SrS3 (space group Aea2), +2.4% biaxial strain in the (001) plane, other dimensions held by B3LYP => computed min. direct gap 2.627 eV
silver tetrachlorogallate (space group No. 2) by rev-vdW-DF2 => m_e* 0.43 m_e
ordered NiMo₀.₇₅W₀.₂₅O₄ (space group No. 5) by LAK => computed VBM–CBM gap 1.55 eV
C10H8Br2Cl2N2Pt (space group P-1), at 4 GPa by optB88-vdW => computed VBM–CBM gap 1.43 eV
B₂O₆SnZr (space group No. 148) by GGA-PBEsol => volume 12.0 Å³/atom
C₃V₂W₂ (space group No. 12) by PET-OMat-S (machine-learned potential) => softest optical mode frequency at q = 0 (negative if unstable) 111.5 1/cm
indium disilicate (space group No. 12), -3% (010) biaxial strain by AK13 (remark: doubtful) => hole effective mass (harmonic mean over directions) 2.996 m_e
B₂Ir₂Sr (space group No. 70), +4.5% (001) biaxial strain by GGA-PBEsol => computed VBM–CBM gap 0.00 eV
HfPtSe₈Zr₂ (space group No. 1) by r2SCAN+D3(BJ) => E_form -1.24 eV/atom
AgBaGaMg (space group No. 160), +1.2% uniaxial deformation along [0001] by DFT-LDA => N(E) within ~0.2 eV of E_F 0.640 states/eV per atom, average band velocity magnitude at E_F 3.670 10⁵ m/s
Co₅Si₆ (space group No. 71) by GGA-PBEsol => magnetic moment per atom 0.17 μ_B/atom
AgAl₆CoCu₂ (space group No. 156) by mBEEF (remark: doubtful: it includes the strain energy of another functional's geometry) => E_form -0.31 eV/atom
Ti6Nb3FeRu2 (space group Cmmm), -4.5% uniaxial strain along [100] by r2SCAN meta-GGA => N(E) within ~0.4 eV of E_F 0.774 states/eV per atom, strain energy 9.365 meV/atom, uniaxial stress σ (positive in tension) -4.602 GPa
CsKLiSb (space group No. 11) by AM05 => E_form -0.54 eV/atom
Al₆Cu₄IrNi (space group No. 99) by SevenNet-l3i5 (machine-learned potential) => volume 13.2 Å³/atom
Ga₂O₆Sr₃ (space group No. 167) by r2SCAN meta-GGA (remark: doubtful) => hole effective mass (harmonic mean over directions) 3.554 m_e
NO₂SrTa (space group No. 46), -4.5% equibiaxial strain in (001), other strain components zero by HSE06 hybrid DFT => computed min. direct gap 2.009 eV, strain energy 96.73 meV/atom, mean in-plane stress (negative in compression) -28.88 GPa [experimental value: unstrained NO2SrTa (alloy, I4/mcm): band gap 2.2 eV]
YMn3Ga9 (space group C2/m), -1.5% uniaxial strain along [001] by GGA-PBEsol => computed VBM–CBM gap 0.00 eV
CuAlTiSe4 (space group I-4) by SevenNet-l3i5+D3(BJ) (machine-learned potential) => K_0 44 GPa
FeCoAl2 (space group I41/amd) by MACE-MPA-0 (machine-learned potential) => volume 11.6 Å³/atom
CuZnS2O8 (space group C2/m), +2.25% biaxial strain in the (001) plane by GGA-PBEsol => N(E) within ~0.4 eV of E_F 0.194 states/eV per atom, spin polarization P close to the Fermi level -66.48 %, maximum atom-resolved spin moment 0.632 μB, strain energy 5.525 meV/atom, mean in-plane stress (negative in compression) 3.466 GPa
Pb3HgS4 (space group P1) by r2SCAN meta-GGA => volume 26.4 Å³/atom
CuFO (space group No. 12) by HSE06 hybrid DFT => N(E) within ~0.2 eV of E_F 0.196 states/eV per atom, spin polarization P close to the Fermi level -100 %, maximum atom-resolved spin moment 0.439 μB
ordered CaSn₀.₅Ge₀.₅O₃ (space group No. 87), constrained to the Ca₂TiGeO₆ lattice by GW (G0W0@PBEsol) => strong optical absorption onset E_onset at 10 μm⁻¹ 6.070 eV, reflectance R at λ = 589 nm 9.157 %, n at 589 nm 1.868, extinction coefficient κ (λ = 589 nm) 0.000, n at 193 nm 2.159, extinction coefficient κ (λ = 193 nm) 0.200